CaCrMnP2 (I-4m2, tetragonal) (-3% biaxial strain in the (100) plane) was studied in PBEsol+SOC, where its net magnetic moment equals 0.6 μB/atom.
In experiments on Cu3PSe4 (Pmn21), the volume is 20.39 Å³/atom (diffraction). Cu3PSe4 (P-43m) was studied in SG4, where its volume equals 20 Å³/atom.
SrNaN (I4mm, tetragonal) was studied in DFT-PBEsol, where its volume equals 17 Å³/atom.
Within BLYP, Zn2Cd2SeS3 (P1, triclinic) is found to have a formation energy of -0.7 eV/atom.
Within r²SCAN+rVV10, Sr2CuO2Cl (R-3m) (remark: doubtful) is found to have a hole mass (harmonic mean over directions) of 8.821 m_e.
Ba4PO (P2/m, monoclinic) was studied in optB86b-vdW, where its density of states within about 0.2 eV of the Fermi level equals 0.940 states/eV per atom.
SrZrO3 (Pnma) (+6.75% shear strain between [010] and [100]) was studied in DFT (r2SCAN), where its energy relative to the unstrained cell equals 18.51 meV/atom and its shear stress equals 6.298 GPa.
Within r²SCAN+SOC, Zr4TiCu (P4/mmm, tetragonal) is found to have a formation energy of 0.0 eV/atom.
Sc4In2O (I4/mmm) was studied in DFT (r2SCAN), where its lattice constant a equals 4.329 Å, its lattice constant c equals 15.29 Å, its density equals 4.933 g/cm³ and its mean distance to the nearest neighbour equals 2.495 Å.
Measurements on unstrained HfSiO4 (I41/amd) find a volume of 10.73 Å³/atom (diffraction). hafnon (HfSiO4) (+3% biaxial strain in the (001) plane) was studied in r²SCAN+D3(BJ), where its volume equals 11 Å³/atom.
TiCoGe (P-62m, hexagonal) (-1.2% uniaxial strain along [11-20]) was studied in PET-OMat-S (machine-learned potential) (remark: without LO-TO splitting), where its highest zone-center phonon frequency equals 307 cm-1.
Within DFT-PBEsol, In2Al2As3P (Pmm2, orthorhombic) is found to have a lowest optical phonon at the zone centre (negative if imaginary) of 51.03 cm⁻¹, a mean lattice thermal conductivity at 300 K of 17.99 W/(m K) and a mean lattice thermal conductivity at 300 K with a single isotope of each element of 18.02 W/(m K).
Within DFT (r2SCAN), BaCaZnSe3 (Cmcm) is found to have a static dielectric constant of 12.
Rb4Se3S (P3m1) was studied in MACE-MPA-0 (machine-learned potential), where its lowest optical phonon at the zone centre (negative if imaginary) equals 35.88 cm⁻¹.
CsLi2TeI (I4mm) was studied in PET-OMAD-S (machine-learned potential), where its bulk modulus equals 14 GPa.
Within r²SCAN+SOC, NbCuZn2 (P4/mmm, tetragonal) is found to have a volume of 14 Å³/atom.
Hg2MnZnS2Se2 (P1) (-1.5% biaxial strain in the (001) plane) was studied in DFT (r2SCAN), where its highest zone-centre vibration of the computed cell equals 295.4 cm⁻¹, its largest spin moment on one atom equals 4.329 μB, its energy relative to the unstrained cell equals 3.138 meV/atom and its mean in-plane stress, positive in tension equals -1.358 GPa.
Within DFT (LDA), Ca3Al2GaSi2TaO14 (C2, monoclinic) (remark: doubtful: it includes the strain energy of another functional's geometry) is found to have a formation energy of -3.3 eV/atom.
PtPdAg4 (Pmmm, orthorhombic) was studied in DFT (r2SCAN), where its volume equals 16 Å³/atom.
Within DFT (r2SCAN), tetragonal PbTiO3 (P4mm, tetragonal) (-3.6% uniaxial strain along [100]) is found to have an energy relative to the unstrained cell of 5.722 meV/atom and a uniaxial stress, positive in tension of -4.122 GPa.
Zr2SnS2Se4 (P3m1) was studied in r²SCAN+D3(BJ)-ATM, where its mean electron effective mass equals 0.47 m_e.
HfZr2C3 (P3m1, trigonal) (+1.6% biaxial strain in the (0001) plane, other dimensions held) was studied in RS-DDH, where its theoretical smallest direct gap equals 0.756 eV.
Ag2MgGeS2Se2 (Fmm2) was studied in mBJ, where its theoretical band gap equals 1.4 eV.
Within DFT (r2SCAN), KTlGe2Br6 (R3) is found to have a hole mass (harmonic mean over directions) of 0.395 m_e.
PtNiCu2 (P4/mmm) was studied in DFT (r2SCAN), where its resistivity times mean free path, ρλ (along c) equals 10.08 10⁻¹⁶ Ω m².
CaTiPt2Sn (I-4m2, tetragonal) (on the lattice of CaTiPt2Al) was studied in HISS (remark: without LO-TO splitting), where its highest zone-center phonon frequency equals 275 cm-1.
Within DFT-PBEsol, Fr4K2I5Br (C2/m) is found to have a formation energy of -1.6 eV/atom.
LaRh2P2 (I4/mmm, tetragonal) was studied in PET-OMat-S (machine-learned potential), where its elastic constant C44 equals 1.81 GPa, its Poisson's ratio (Hill average) equals 0.402, its longitudinal speed of sound in a polycrystal equals 4.061 km/s, its transverse speed of sound in a polycrystal equals 1.645 km/s and its elastic Debye temperature equals 212.9 K.
CaAl2O4 (P6322, hexagonal) was studied in MS2, where its mean electron effective mass equals 0.44 m_e.
Mg5HgO6 (C2/m, monoclinic) was studied in DFT-PBEsol (remark: without LO-TO splitting), where its highest zone-center phonon frequency equals 565 cm-1.
BiSbOSe2 (Cmc21, orthorhombic) was studied in DFT (LDA) (remark: doubtful: it includes the strain energy of another functional's geometry), where its formation energy equals -0.6 eV/atom.
Within DFT (r2SCAN), SrCa2Te3 (P-3m1, trigonal) is found to have a mean electron effective mass of 0.36 m_e.